Computed values

PBEsol predicts that α-quartz GeO2 in P3221 has a volume of 13.6 Å³/atom. In the lab, it shows a volume of 13.54 Å³/atom (298 K, diffraction).
PET-OMat-S+D3(BJ) (machine-learned potential) predicts that a two-dimensional structure of GeAsSe in No. 52 (2-layer stack) has a cleavage energy of 0.33 J/m2.
revPBE gives FeRu in No. 123 a density of states within about 0.4 eV of the Fermi level of 1.386 states/eV per atom.
PBEsol predicts that a film with its surfaces parallel to the (001) planes of Si₂C₃ (slab thickness of about 8 Å) has a work function of 5.35 eV.
HSE06@PBE predicts that WMoSe3Te in P3m1 has a calculated widest gap near the Fermi level of 1.104 eV and a calculated gap between filled and empty levels of 1.104 eV.
MACE-MPA-0 (machine-learned potential) gives AuCuInSn in No. 156 (remark: doubtful: the cell and its end members may not have kept one structure) an energy of mixing from AuCuSn2 and AuCuIn2 in the P-3m1 structure of 1.911 meV/atom.
PBEsol predicts that the (11-20) surface of BeGeAs2 in P3m1 (9.5 Å film) has an electron affinity of 4.69 eV.
PBE predicts that fluorite-type strontium dichloride (110) in No. 225 (12.2 Å thick) has an electron affinity of 1.12 eV.
PBEsol predicts that the point defect Sb_{Sn} in SnSi₃C₂Ge₂ in No. 156 (site fraction 1/4) has a density of states within about 0.4 eV of the Fermi level of 0.172 states/eV per atom.
LDA gives antifluorite dipotassium selenide (111) (4.3 Å thick) an ionization energy of 3.53 eV.
r2SCAN gives HfNbO₄ in No. 141 (remark: doubtful) a density of states within about 0.4 eV of the Fermi level of 0.624 states/eV per atom.
PBE gives the (11-20) surface of CdNiO2 in P3m1 (8.1 Å film) a work function of 4.13 eV.